Simulation summary

monoclinic CdHg₂Se₃ [Cm] was studied in DFT-PBEsol, where its mean atomic volume equals 28.7 A^3/atom.

Within DFT-r2SCAN, monoclinic ordered NbAs₀.₅P₀.₅ [Cm] (uniaxial [100] strain of -4.5%, laterally clamped) is found to have an average nearest-neighbor distance of 2.518 Å, a shortest Nb nearest-neighbour distance of 2.464 Å and a maximum distance from Nb to its first-shell neighbors of 2.607 Å.

SiGe5N8 [Pm] was studied in DFT-PBE, where its m_e* equals 0.28 m_e.

Within DFT-PBEsol, hexagonal CaHfPd₁₀ [P6/mmm] is found to have a mean atomic volume of 16.9 A^3/atom.

Within HSE06@PBE, Ga3AlAs4 [Cm] (+1% biaxial strain in the (001) plane) is found to have a computed band-gap energy of 1.35 eV. In experiments on Ga0.75Al0.25As (alloy, F-43m), the band gap is 1.81 eV (film, 300 K, direct, reflectivity).

Within PW91, Cs2LiAgCl4 [P4mm] is found to have a hole effective mass m_h* harmonically averaged over directions of 1.570 m_e.

Within DFT-PBE, tetragonal indium(II) telluride (uniaxial strain ε = -0.75% along [110]) is found to have a lattice parameter a of 8.571 Å, a c-axis length of 7.207 Å, a D_calc of 6.084 g cm⁻³, an average nearest-neighbor distance of 3.039 Å, a shortest Te nearest-neighbour distance of 2.850 Å and a maximum distance from Te to its first-shell neighbors of 2.853 Å. In experiments on unstrained InTe (B37, I4/mcm), a = 8.444, c = 7.136 Å. In experiments on unstrained InTe (I4/mcm), the density is 6.29 g/cm³ (298 K).

Within PET-OMat-S (machine-learned potential), monoclinic SnGe₂Si₃N₈ [C2] (-2.4% (001) biaxial strain) is found to have an energy relative to the unstrained structure of 17.39 meV atom⁻¹ and a mean biaxial stress (tension positive) of -10.61 GPa.

Within GW (G0W0@PBEsol), trigonal ordered Ga₀.₂₅Al₀.₇₅N [P3m1] (ε_biax = -1.5% in the (0001) plane, all other strains zero) is found to have a computed band-gap energy of 5.01 eV. Measurements on Ga0.25Al0.75N (alloy, wurtzite, P63mc) find a band gap of 5.25 eV (film, 300 K, deep-UV photoluminescence).

Within DFT-r2SCAN, galena (lead monosulfide) [Fm3̄m] (uniaxial strain ε = +1.2% along [001]) is found to have a lowest optical-branch frequency at the BZ center (negative for an imaginary mode) of 29.98 cm^-1.

Within MACE-MPA-0 (machine-learned potential), tetragonal PbSnZr₂O₆ [P4/mmm] (remark: without LO-TO splitting) is found to have a highest Γ-point phonon frequency of 736 cm^-1.

InGa2As3 [Imm2] was studied in MACE-MPA-0 (machine-learned potential), where its mean atomic volume equals 25.7 A^3/atom.

Within DFT-r2SCAN, ZnAl2O4 spinel [Fd-3m] (-1.2% biaxial strain in the (001) plane) is found to have a mean atomic volume of 9.3 A^3/atom. Measurements on unstrained ZnAl2O4 (Fd-3m) find a volume of 9.44 Å³/atom (diffraction).

Ti3Mn2Al2B3 [R-3m] was studied in DFT-PBE, where its total magnetic moment per atom equals 0.27 μB per atom.

Within PW91, cadmoselite (cadmium(II) selenide) is found to have an elastic stiffness c33 of 75.65 GPa, an elastic stiffness c44 of 12.86 GPa, a ν_VRH of 0.354, a longitudinal sound speed in the polycrystalline material of 3.493 km s⁻¹, a transverse acoustic velocity v_T in polycrystalline form of 1.662 km s⁻¹ and a Debye characteristic temperature from elastic data of 180.2 K. In experiments on it, the C33 is 84.3 GPa (hexagonal, single crystal, 298 K), the C44 is 13.4 GPa, the Poisson's ratio is 0.37, the longitudinal speed of sound is 3.57 km/s (single crystal, low temperature, resonant Brillouin scattering), the transverse speed of sound is 1.59 km/s and the Debye temperature is 182 K.

monoclinic Al₂ScInN₄ [P2/m] (uniaxial strain ε = +1.6% along [001]) was studied in GW (G0W0@PBEsol), where its computed band-gap energy equals 2.91 eV.

Be3Zn3S4Se2 [Cm] (+1% uniaxial strain along [001], other dimensions held) was studied in DFT-PBE, where its computed band-gap energy equals 2.78 eV.

rhombohedral ordered InTe₀.₅Se₀.₅ [R3m] was studied in r²SCAN+D3(BJ), where its computed minimum direct energy gap equals 0.406 eV.

Within DFT-PBE, Ni3AuAg2 [P-3m1] is found to have a total magnetic moment per atom of 0.10 μB per atom.

rhombohedral ordered SnSe₀.₅Te₀.₅ [R3̄m] (in the unit cell of Pb₂SeTe) was studied in DFT-PBE, where its average nearest-neighbor distance equals 3.177 Å and its average nearest-neighbor distance at the 6-coordinate Sn site equals 3.196 Å.

Within DFT-PBE, hexagonal Mn₆GaBi [P6̄m2] (uniaxial strain ε = +1.6% along [0001]) is found to have a mean atomic volume of 13.7 A^3/atom.

Within PBE+D3, rhombohedral InGaSSe [R3m] (-1.6% (0001) biaxial strain) is found to have a mean atomic volume of 25.3 A^3/atom.

Within r²SCAN+D3(BJ), monoclinic W₄SSe₆Te [Cm] (-1.5% (100) biaxial strain) is found to have a computed minimum direct energy gap of 1.364 eV.

Within PW91, hexagonal ReC₂ [P6₃/mmc] is found to have a mean atomic volume of 9.7 A^3/atom.

Within DFT-r2SCAN, cubic SiIn [Fm3̄m] (remark: doubtful: it includes the strain energy of another functional's geometry) is found to have a structural energy difference relative to the I4̄m2 form of -13.90 meV atom⁻¹.

Tl2CdGeTe4 [I-42m] (-1% uniaxial strain along [001]) was studied in DFT-PBE, where its lowest optical-branch frequency at the BZ center (negative for an imaginary mode) equals 20.06 cm^-1.

monoclinic CdPTe₃ [C2/m] (uniaxial strain ε = -0.75% along [100]) was studied in PBE+D3(BJ), where its m_e* equals 0.33 m_e.

Within DFT-PBEsol, CaCo4O8 [R-3m] (+2% uniaxial strain along [0001], other dimensions held) is found to have a highest spin moment of any atom of 0.418 μB, an energy relative to the unstrained structure of 1.525 meV atom⁻¹ and a uniaxial tensile stress (negative in compression) of 2.190 GPa.

alpha-Sr₃P₂O₈ [R3̄m] was studied in PBE0@PBE, where its computed band-gap energy equals 8.57 eV.

Within DFT-PBE, trigonal VMoN₂ [P3̄m1] (P3̄m1 atomic arrangement with 12% mixed pairs) is found to have a mean atomic volume of 9.4 A^3/atom.

tetragonal SrCdBiF [P4/nmm] was studied in DFT-PBEsol, where its hole effective mass m_h* harmonically averaged over directions equals 0.349 m_e.

Within DFT (LDA), anti-Ruddlesden-Popper Sr₄P₂O [I4/mmm] is found to have a m_e* of 0.28 m_e.